DFT results

Sn3SiAs4S4 (#1) | HSE06+D3 | theoretical bandgap energy 1.55 eV
(110)-oriented CdSnBi2 surface (#122), 4.7 Å slab | DFT-PBEsol | electron affinity (EA) 4.10 eV
KIn2ClBr2 (#139), V_{Br}^0 defect, relative to the pure elements, supercell of 30 atoms | vdW-DF3-opt2 (remark: doubtful: it includes the strain energy of another functional's geometry) | energy of formation 3.15 eV
HfNbCoSi2 (#12), Ge_{Si} defect (next to 3 Co, 4 Hf, 1 Nb and 1 Si), 1 in every 12 substituted | MS1 | DOS within ~0.4 eV of E_F 0.545 states/eV per atom
At2Br (C2), sheet, 2 layers | rVV10 | average electron effective mass 0.66 m_0
ZnWN2 (#186), Si_{N} defect (6-fold site), 25% Si doping | hybrid DFT (HSE06) | DOS within ~0.4 eV of E_F 0.255 states/eV per atom
(100)-oriented Sc2Au2Zn3 surface (#12), 8.8 Å slab | r²SCAN+rVV10 | theoretical bandgap energy 0.00 eV
Ga5P2Sb3 (#44) | sX-LDA | theoretical bandgap energy 0.44 eV; vs observed: GaP0.40Sb0.60 (alloy, zinc blende, F-43m): band gap 1.04 eV (film, 300 K, spectroscopic ellipsometry)
beta-Ge3N4 (P63/m), Ni substituting for Ge, 16.7% Ni | DFT-PBEsol (remark: doubtful: the moment doesn't fit the electron count, so bands are partly filled on this k-mesh) | total magnetic moment per cell 1.25 μB | maximum local spin moment 0.615 μB
(110)-oriented Ga2Al3O8 surface (#12), 14.5 Å slab | HSEsol | DOS within ~0.2 eV of E_F 0.342 states/eV per atom
(100)-oriented Cs4RuO4 surface (#87), 4.3 Å slab | r²SCAN+D3(BJ) (remark: not the ground state) | maximum local spin moment 1.110 μB
Sn2Si9C (#156), Si_{Sn}^0 defect (next to 3 C and 1 Si), 36-atom simulation cell | DFT (r2SCAN) | DOS within ~0.4 eV of E_F 0.125 states/eV per atom
(010)-oriented ScAu5 surface (#12), 8.1 Å slab | DFT (r2SCAN) | DOS within ~0.2 eV of E_F 0.455 states/eV per atom
SnGeO3 (#148), nanosheet, thickness of 2 layers | r²SCAN+rVV10 | average nearest-neighbor distance ⟨d_NN⟩ 1.935 Å | thickness t measured between outermost atomic centres 11.38 Å | average interlayer spacing 6.975 Å
Sc2PdGa3 (P63/mmc), (10-10) surface, 13.7 Å film | DFT-PBEsol | surface energy σ 1.33 J/m^2
Mg2SnSiN4 (#4), As_{N} defect (site 4 of 4), 1 in every 16 substituted | DFT (r2SCAN) | substitution energy E_sub 2.42 eV
Ti4Ga2CN (P-3m1), V substituting for Ti (next to 3 C), 1 in 16 | DFT-PBEsol | DOS within ~0.4 eV of E_F 0.402 states/eV per atom
CaFe2SiP, slab model of the (100) surface, ~8 Å thick, outermost Ca replaced by Ba | vdW-DF-cx | net spin moment 0.34 μ_B/atom
TaNbSi (#69) | HISS+SOC | DOS within ~0.2 eV of E_F 0.305 states/eV per atom
epsilon-vanadyl phosphate (#9), Si_{P} defect, 1 in every 4 substituted | DFT-PBEsol | total magnetic moment per cell 1 μB | maximum local spin moment 0.075 μB
Hf2S3 (#148), V_{S}^0 defect, supercell of 30 atoms, under sulfur-rich conditions | DFT-PBEsol (remark: doubtful: it relaxed to a cell whose proportions differ from the given one's by over 8%) | energy of formation 4.21 eV
CsPS3 (Immm) | DFT (r2SCAN) | cell volume per atom 31.5 A^3/atom
RbK2Bi (P-6m2), (11-20) surface, 9.3 Å film | HISS+SOC (remark: doubtful: the k-mesh, or the interpolation on it, may be too coarse) | electron affinity (EA) 2.72 eV
(11-20)-oriented In3Se surface (#166), 3.9 Å slab | DFT (r2SCAN) | surface energy σ 0.36 J/m^2